{"compound": "orthorhombic GeHf", "space_group": "Pnma", "method": "PBEsol", "bulk modulus [GPa]": 140}
{"compound": "orthorhombic GeNi", "method": "r2SCAN", "volume [Å³/atom]": 13.3, "experiment": "volume = 13.40 Å³/atom (diffraction)"}
{"compound": "ZrAu2Al", "space_group": "Fm-3m", "method": "PBEsol", "bulk modulus [GPa]": 153}
{"compound": "tetragonal Se₄VY", "space_group": "I4₁/a", "method": "r2SCAN", "electron effective mass [m_e]": 1.41}